Computed values

When YRuIr (space group Imma) is calculated with r2SCAN meta-GGA (remark: doubtful: the average over energy may be far from the value at the Fermi level itself, and can even change the other way), the D(E) averaged from about 0.2 eV below to about 0.2 eV above EF is 0.906 states/eV per atom. When C₃S₈ (space group P-1, No. 2) is calculated with HISS, the theoretical band-gap energy is 2.55 eV. We ran LDA+U on Cs₂LiCrBr₆ (space group P-3m1, No. 164) (magnetic configuration: parallel) and found that its maximum spin magnetic moment on a single atom is 2.984 μB. When MnSi (space group P213) (on the lattice of WSi) is calculated with TM, the magnetic moment is 1.04 μ_B/atom. As measured, unstrained MnSi (cubic B20, P213) has a saturation moment per atom of 0.2 μB (single crystal, SQUID magnetometry). When CsTlRuBr₆ (space group P4/nmm, No. 129) is calculated with N12, the D(E) averaged from about 0.4 eV below to about 0.4 eV above EF is 0.487 states/eV per atom, the spin polarization near the Fermi level is -76.65 % and the maximum spin magnetic moment on a single atom is 1.341 μB. When ordered Cs₂Rb₂Zn₀.₅Hg₀.₅Bi₂ (space group C2/m, No. 12) is calculated with HSE06 hybrid DFT, the shortest Cs nearest-neighbour distance is 3.872 angstrom and the longest Cs–neighbour distance in the first coordination sphere is 4.549 angstrom. We ran DFT (PBEsol) on ordered PbS₀.₄Se₀.₂Te₀.₄ (space group I4mm, No. 107) (ε_biax = +2% in the (110) plane) and found that its theoretical minimum vertical band gap is 0.641 eV. We ran PET-OMat-S (machine-learned potential) on Pt₅Ni₄ (space group C2/m, No. 12) and found that its lowest optical phonon frequency at Γ (imaginary shown as negative) is 66.66 cm⁻¹. When V₈Ge (space group I4/mmm, No. 139) (lattice fixed to that of Mn₈Ge) is calculated with HSE06 hybrid DFT, the theoretical band-gap energy is 0.00 eV. When Mg2Hg2SSe3 (space group R3m) (+1.5% uniaxial strain along [1-100]) is calculated with HSE06 hybrid DFT, the average lateral strain is -0.509 %. When K2SnH5F (space group I4mm) is calculated with SevenNet-0 (machine-learned potential), the lowest optical phonon frequency at Γ (imaginary shown as negative) is -202.6 cm⁻¹. We ran SevenNet-l3i5 (machine-learned potential) on Sr₂ScNbO₆ (space group P4/mcc, No. 124) and found that its formation energy per atom is -3.06 eV atom⁻¹. When Au₄Cu₄Ge (space group I4/mmm, No. 139) is calculated with r2SCAN+SOC, the theoretical band-gap energy is 0.00 eV. When LiBSe₂ (space group I-42d, No. 122) (uniaxial [001] strain of -1.5%) is calculated with DFT-LDA, the V/N is 16.9 A^3/atom. We ran DFT (PBEsol) on Nb₃Al₂Mo₄ (space group P-3m1, No. 164) and found that its D(E) averaged from about 0.2 eV below to about 0.2 eV above EF is 0.657 states/eV per atom. When Se2I (space group C2/m) is calculated with evGW0@r2SCAN, the theoretical band-gap energy is 0.95 eV. We ran r2SCAN meta-GGA on Mg₃Zn₃S₅Se (space group P1, No. 1) and found that its directionally averaged hole effective mass (harmonic mean) is 0.576 m₀. We ran r2SCAN meta-GGA on Y₃IrCuNiAl₃ (space group P-62m, No. 189) and found that its D(E) averaged from about 0.4 eV below to about 0.4 eV above EF is 0.740 states/eV per atom. We ran SevenNet-l3i5 (machine-learned potential) on Pb₇S₅Se₂ (space group R-3m, No. 166) (P = 4 GPa) and found that its V/N is 26.1 A^3/atom. When WMnFeGa (space group F-43m) is calculated with DFT (PBEsol), the bulk modulus is 272 GPa. We ran MVS on PdCd (space group Pm-3m) and found that its D(E) averaged from about 0.2 eV below to about 0.2 eV above EF is 0.383 states/eV per atom. When Zr₂SnS₆ (space group P-3m1, No. 164) ((0001) plane strained biaxially by -3.6%, remaining dimensions unchanged) is calculated with rev-vdW-DF2, the electron effective mass m* is 0.43 m₀. When UAs2O6 (space group P-3m1) is calculated with DFT (PBEsol) (remark: doubtful), the electron effective mass m* is 3.44 m₀. When IrCo₈ (space group I4/mmm, No. 139) is calculated with DFT (PBEsol), the magnetic moment is 1.47 μ_B/atom.